ZrCuSiAs(100) (P4/nmm), 3.6 Å film / GGA-PBEsol / density of states within about 0.2 eV of the Fermi energy 0.662 states/eV per atom
W3Mo5N8 (P-6m2), S substituting for N (site 4 of 4), 12.5% S / LDA / density of states within about 0.4 eV of the Fermi energy 0.491 states/eV per atom
HfO2 (P42/nmc) / r²SCAN / a 3.561 Å / unit-cell parameter c 5.173 Å
SnReS4 (P-6m2), neutral Sn vacancy, 24-atom cell, from the pure elements / GGA-PBE (remark: doubtful: it includes the strain energy of another functional's geometry) / E_form 2.2 eV
ZrTiO4 (Pnc2), hafnium dopant on a zirconium site, 1 in 4 / GGA-PBE / theoretical widest DOS gap near the Fermi level EF 3.197 eV / theoretical highest occupied to lowest unoccupied eigenvalue gap 3.197 eV; vs experimental value: undoped ZrTiO4 (alloy, Pbcn): band gap 3.65 eV (diffuse reflectance at room temperature)
HfTiSi4 (Amm2), neutral titanium-site vacancy, 30-atom cell / GGA-PBEsol / density of states within about 0.4 eV of the Fermi energy 0.248 states/eV per atom
O3-KCrS2(11-20), 3.6 Å film / GGA-PBEsol / workfunction 3.3 eV
K4ZnPAs (R3m), (11-20) surface, 5.6 Å film / PW91 (remark: doubtful: it includes the strain energy of another functional's geometry) / surface energy 0.3 J/m2
Li3N(10-10) (P6/mmm), 18.8 Å film / r²SCAN (remark: doubtful: the cell may not be fully relaxed) / CBM depth below vacuum 1.6 eV
Sc5InN6(100) (C2/m), 13.7 Å film / GGA-PBE / surface energy 1.2 J/m2
β-Ga2O3(100), 17.9 Å film / HSE06@PBE / theoretical VBM–CBM gap 4.0 eV; vs experimental value: bulk Ga2O3 (β, C2/m): optical gap 4.7 eV (single crystal, (100) face, UV transmission)
PtCo2Si6 (Immm) / GGA-PBEsol / V/N 14 Å3/atom
CoNi4Al5 (P4/m) / GGA-PBE / ΔEf -0.6 eV/atom
CsI (Fm-3m), Br substituting for I, 1 in 16 / GGA-PBEsol / substitution energy E_sub -0.3 eV
Hf2SSe3 (P3m1), neutral selenium-site vacancy (site 6 of 6), 36-atom cell, from the pure elements / MACE-MPA-0+D3(BJ) (machine-learned potential) / E_form 3.1 eV
MgCdZn2Te4(010) (Cm), 8.8 Å film / LAK / valence band maximum below the vacuum level 5.6 eV
epsilon-FeSi (P213), (001) surface, 4.4 Å film / r²SCAN (remark: doubtful: it includes the strain energy of another functional's geometry) / surface energy 2.0 J/m2
HfZr2TiO8 (I-4), neutral zirconium-site vacancy (4-fold site), 24-atom cell, from the pure elements / r²SCAN / E_form 17.3 eV
WIrO4 (Cmmm), neutral hydrogen in an interstitial position, 24-atom cell / GGA-PBE / density of states within about 0.4 eV of the Fermi energy 0.272 states/eV per atom
MoIr (R-3m), neutral iridium-site vacancy, 32-atom cell, Ir-rich / SevenNet-0 (machine-learned potential) / E_form 3.1 eV
β-Sn3N4(0001), 3.5 Å film / GGA-PBE / CBM depth below vacuum 4.9 eV
W3Ge2Si4(001) (C2/m), 18.0 Å film / GGA-PBEsol / surface energy 2.9 J/m2
TaWS4 (Pmma), 2D sheet, 1 layer / r²SCAN+SOC (remark: doubtful: it includes the strain energy of another functional's geometry) / ΔEf -1.0 eV/atom
wurtzite SiGe (P63mc) / PET-MAD-S 1.6 (machine-learned potential) / V/N 21 Å3/atom